DFT results

Formula & Space group & System & Functional & Remark & Result & lab value \\
\hline
Ba3Hf2Te7 & I4/mmm & - & PBEsol & - & density 6.464 g/cm³; avg. NN distance r$_{NN}$ 2.973 Å; unit cell dimension a 5.527 Å; lattice parameter c 27.96 Å; average Hf-site bond length (6 nearest neighbors) 2.802 Å & - \\
ordered Mg$_{0.5}$Zn$_{0.5}$Br$_{2}$ & Cmmm & - & PBE & - & density 4.104 g/cm³; avg. NN distance r$_{NN}$ 2.600 Å; unit cell dimension a 9.239 Å; b 9.362 Å; lattice parameter c 3.829 Å; average Br-site bond length (3 nearest neighbors) 2.697 Å & - \\
S & Pbam & - & PBE+D3(BJ) & - & density 2.667 g/cm³; avg. NN distance r$_{NN}$ 2.068 Å; unit cell dimension a 4.072 Å; b 7.989 Å; lattice parameter c 2.455 Å; shortest interatomic distance involving S 2.068 Å & S (octahedral (orthorhombic), Fddd): density = 2.07 g/cm³ (273 K) \\
ordered In$_{0.75}$Ga$_{0.25}$P & Cm & - & PBE & - & density 4.468 g/cm³; avg. NN distance r$_{NN}$ 2.485 Å; unit cell dimension a 15.32 Å; b 4.125 Å; lattice parameter c 7.148 Å; lattice parameter β (conventional cell) 117.7 deg & - \\
C15 SrAl$_{2}$ & - & - & PBEsol & - & density 3.423 g/cm³; avg. NN distance r$_{NN}$ 3.062 Å; unit cell dimension a 8.191 Å; average Sr-site bond length (16 nearest neighbors) 3.433 Å & a = 8.325 Å; SrAl2 (orthorhombic, Imma): density = 3.12 g/cm³ \\
TiCoGe$_{2}$ & P4/mmm & - & PBE & - & density 7.452 g/cm³; avg. NN distance r$_{NN}$ 2.583 Å; unit cell dimension a 2.907 Å; lattice parameter c 6.647 Å; average Ge-site bond length (12 nearest neighbors) 2.734 Å & - \\
Zn$_{2}$PbO$_{4}$ & Fd$\bar{3}$m & - & PBE & - & density 7.552 g/cm³; avg. NN distance r$_{NN}$ 2.116 Å; unit cell dimension a 8.909 Å; average Pb-site bond length (4 nearest neighbors) 2.112 Å & - \\
AuSbF$_{2}$Br$_{2}$ & P4mm & - & PBE+D3(BJ) & - & density 6.669 g/cm³; avg. NN distance r$_{NN}$ 2.512 Å; unit cell dimension a 3.809 Å; lattice parameter c 8.864 Å; average Au-site bond length (5 nearest neighbors) 2.794 Å & - \\
AgNCO & R3m & - & PBEsol & - & density 4.268 g/cm³; avg. NN distance r$_{NN}$ 1.486 Å; unit cell dimension a 3.644 Å; lattice parameter c 15.21 Å; average Ag-site bond length (6 nearest neighbors) 2.504 Å & - \\
B1 ScAs & - & - & PBEsol & - & density 5.027 g/cm³; avg. NN distance r$_{NN}$ 2.705 Å; unit cell dimension a 5.411 Å; average As-site bond length (6 nearest neighbors) 2.705 Å & a = 5.487 Å (NaCl type) \\
Nb$_{2}$CSn MAX phase & - & - & PBE & - & density 8.180 g/cm³; avg. NN distance r$_{NN}$ 2.403 Å; unit cell dimension a 3.268 Å; lattice parameter c 13.89 Å; average Nb-site bond length (3 nearest neighbors) 2.204 Å & density = 8.4 g/cm³, a = 3.247, c = 13.771 Å (293 K, powder X-ray diffraction) \\
La6ZnInC2 & P4/mmm & - & PBEsol & - & density 6.354 g/cm³; avg. NN distance r$_{NN}$ 2.778 Å; unit cell dimension a 5.144 Å; lattice parameter c 10.25 Å; average Zn-site bond length (12 nearest neighbors) 3.617 Å & - \\
beta-HfNI & - & - & PBE+D3(BJ) & - & density 8.725 g/cm³; avg. NN distance r$_{NN}$ 2.441 Å; unit cell dimension a 3.674 Å; lattice parameter c 31.20 Å; average I-site bond length (6 nearest neighbors) 3.199 Å & a = 3.689, c = 31.329 Å (single crystal, single-crystal X-ray diffraction) \\
NbV3Se8 & C2/m & - & PBEsol & - & density 6.344 g/cm³; avg. NN distance r$_{NN}$ 2.470 Å; unit cell dimension a 10.95 Å; b 6.674 Å; lattice parameter c 6.287 Å; lattice parameter β (conventional cell) 90.20 deg & - \\
K6MnO4 & P63mc & - & PBEsol & - & density 2.881 g/cm³; avg. NN distance r$_{NN}$ 2.368 Å; unit cell dimension a 8.488 Å; lattice parameter c 6.531 Å; average K-site bond length (3 nearest neighbors) 2.718 Å & - \\
Mo2Si3Ge & Amm2 & - & PBEsol & - & density 7.050 g/cm³; avg. NN distance r$_{NN}$ 2.601 Å; unit cell dimension a 4.554 Å; b 4.557 Å; lattice parameter c 7.917 Å; average Mo-site bond length (10 nearest neighbors) 2.630 Å & - \\
NdB$_{6}$ & Pm$\bar{3}$m & - & PBE & not the ground state & density 4.917 g/cm³; avg. NN distance r$_{NN}$ 1.849 Å; unit cell dimension a 4.133 Å; average Nd-site bond length (24 nearest neighbors) 3.037 Å & density = 4.95 g/cm³, a = 4.128 Å (diffraction) \\
ScPb$_{2}$AsO$_{6}$ & Imm2 & - & PBE & - & density 8.260 g/cm³; avg. NN distance r$_{NN}$ 2.039 Å; unit cell dimension a 5.623 Å; b 7.963 Å; lattice parameter c 5.660 Å; average As-site bond length (6 nearest neighbors) 1.878 Å & - \\
Zn$_{4}$S$_{2}$SeTe & P3m1 & P3m1 atomic arrangement with 30% mixed pairs & PBE & - & density 4.750 g/cm³; avg. NN distance r$_{NN}$ 2.420 Å; unit cell dimension a 4.030 Å; lattice parameter c 26.46 Å & - \\
Zr$_{2}$PtNi & P4/mmm & - & PBEsol & - & density 10.62 g/cm³; avg. NN distance r$_{NN}$ 2.791 Å; unit cell dimension a 3.277 Å; lattice parameter c 6.352 Å; average Ni-site bond length (8 nearest neighbors) 2.772 Å & - \\
SnI$_{2}$ & C2/m & - & rVV10 & - & density 4.995 g/cm³; avg. NN distance r$_{NN}$ 3.235 Å; unit cell dimension a 7.863 Å; b 4.540 Å; lattice parameter c 6.939 Å; lattice parameter β (conventional cell) 90.03 deg & SnI2 (monoclinic, C2/m): density = 5285 kg/m³, or 5.285 g/cm³ (298 K) \\
GeBiSb$_{3}$Se$_{7}$ & P3m1 & - & rev-vdW-DF2 & - & density 6.212 g/cm³; avg. NN distance r$_{NN}$ 2.847 Å; unit cell dimension a 4.071 Å; lattice parameter c 22.35 Å; mean distance between the Se site and its first-shell neighbors 2.911 Å & - \\
Li$_{3}$Ca$_{3}$CdPb & R$\bar{3}$m & - & PBEsol & - & density 3.555 g/cm³; avg. NN distance r$_{NN}$ 3.301 Å; unit cell dimension a 6.858 Å; lattice parameter c 15.85 Å; average Li-site bond length (12 nearest neighbors) 3.365 Å & - \\
ordered Mg$_{0.75}$Zn$_{0.25}$O & R$\bar{3}$m & - & PBE & - & density 4.301 g/cm³; avg. NN distance r$_{NN}$ 2.129 Å; unit cell dimension a 3.025 Å; lattice parameter c 29.57 Å; shortest interatomic distance involving Zn 2.165 Å & - \\
LiScTe$_{2}$ & R3m & - & PBEsol & - & density 3.911 g/cm³; avg. NN distance r$_{NN}$ 2.706 Å; unit cell dimension a 4.595 Å; lattice parameter c 21.39 Å; average Sc-site bond length (4 nearest neighbors) 2.790 Å & - \\
SnZnPF & P4/mmm & - & PBE & - & density 4.963 g/cm³; avg. NN distance r$_{NN}$ 2.381 Å; unit cell dimension a 4.056 Å; lattice parameter c 4.761 Å; average Zn-site bond length (2 nearest neighbors) 2.381 Å & - \\
Hf$_{2}$ZrWN$_{4}$ & Cmmm & - & PBEsol & - & density 12.90 g/cm³; avg. NN distance r$_{NN}$ 2.217 Å; unit cell dimension a 6.265 Å; b 8.921 Å; lattice parameter c 3.170 Å; average W-site bond length (6 nearest neighbors) 2.206 Å & - \\
V$_{5}$Mn$_{5}$Si$_{6}$ & P31m & - & PBE & not the ground state & density 5.798 g/cm³; avg. NN distance r$_{NN}$ 2.385 Å; unit cell dimension a 6.966 Å; lattice parameter c 4.757 Å; mean distance between the V site and its first-shell neighbors 2.744 Å & - \\
κ-carbide Fe$_{3}$AlC & - & - & r2SCAN & - & density 6.283 g/cm³; avg. NN distance r$_{NN}$ 2.054 Å; unit cell dimension a 3.793 Å; average Fe-site bond length (2 nearest neighbors) 1.897 Å & a = 3.758 Å (CaTiO3 type) \\
ordered CdSe$_{0.5}$Te$_{0.5}$ & R$\bar{3}$m & - & PBEsol & - & density 7.253 g/cm³; avg. NN distance r$_{NN}$ 2.879 Å; unit cell dimension a 4.093 Å; lattice parameter c 20.43 Å; average Cd-site bond length (6 nearest neighbors) 2.914 Å & - \\
Pb$_{2}$ZrHfO$_{6}$ & I4mm & - & PBE & - & density 8.792 g/cm³; avg. NN distance r$_{NN}$ 2.149 Å; unit cell dimension a 5.879 Å; average Hf-site bond length (5 nearest neighbors) 2.066 Å & - \\
Ta$_{2}$WSi$_{3}$ & Cmcm & - & PBEsol & - & density 10.94 g/cm³; avg. NN distance r$_{NN}$ 2.494 Å; unit cell dimension a 4.994 Å; b 15.57 Å; lattice parameter c 4.918 Å; average Si-site bond length (6 nearest neighbors) 2.559 Å & - \\